First-principles data

Lu3CO2 [C2/c] by r²SCAN → ρ(300 K) 15.4 uOhm cm
CuInSiS4 [I-4, no. 82] by r²SCAN → average volume per atom 21.8 Å3/atom
Bi2Al4O9 [Pbam, no. 55] by r²SCAN → κ_lat along the a axis at room temperature from the phonon Boltzmann equation in r2SCAN 7.72 W/mK, BTE-calculated b-direction phonon thermal conductivity κph at room temperature in r2SCAN 9.13 W/mK, r2SCAN BTE lattice thermal conductivity along c at room temperature 9.46 W/mK, Λ50 at room temperature (phonon BTE, r2SCAN) 105.0 nm, directionally averaged lattice thermal conductivity κl at room temperature for a monoisotopic composition (Peierls–Boltzmann equation, r2SCAN) 8.81 W/mK, 4-phonon to total scattering rate ratio for heat-carrying modes (phonon BTE, r2SCAN, 300 K) 5.1 %
HfMo2 [P63/mmc, no. 194] by r²SCAN+rVV10 → average volume per atom 17.8 Å3/atom [observed: HfMo2 (Fd-3m): volume = 17.90 Å³/atom (diffraction)]
Cu2ZnSiTe3S [Cm], (001) surface by r²SCAN → specific surface energy 0.39 J m-2
Hf4Ni3Rh [Pmm2, no. 25] by r²SCAN → transport spin polarization (negative if minority spins dominate) 0.00 %, minimum plasma frequency over all directions 3.34 eV, ωp (maximum over directions) 3.56 eV, product of bulk resistivity and electron mean free path 14.8 10⁻¹⁶ Ω m², ρ0λ along the optimal transport axis 14.4 10⁻¹⁶ Ω m², product of bulk resistivity and mean free path along the least favourable axis 15.5 10⁻¹⁶ Ω m²
CaVO2 [R-3m, no. 166] by r²SCAN+U with independent particles and r²SCAN+U's gap, at 589 nm → Δn at 589 nm (for hν < direct Eg) 0.138, refractive index n at 589 nm (below the direct band gap) 2.36
LiNbO3-type FeScO3 by HSE06, on the structure from r²SCAN+U, of the electrons alone, at long wavelengths → refractive index anisotropy (Δn) 0.066, refr. index 2.221
InGeSe [R-3m, no. 166] by HSE → calculated bandgap energy 0.79 eV
ZrNb3C4 [R-3m, no. 166] by phonons alone in r²SCAN, at 300 K → electronic mean free path ℓ at room temperature from r²SCAN, with any spin–orbit coupling correction included 3.4 nm, intrinsic (phonon-limited) resistivity ρ at room temperature 35.01 uOhm cm
Cs3Na2Cl5 [Immm] by HSE → magnetic moment 0.00 μB/atom
SrZr4(AsO4)6 [R-3, no. 148] by HSE → calculated Eg (direct) 6.42 eV, bandgap calculated with spin–orbit coupling (SOC) 6.40 eV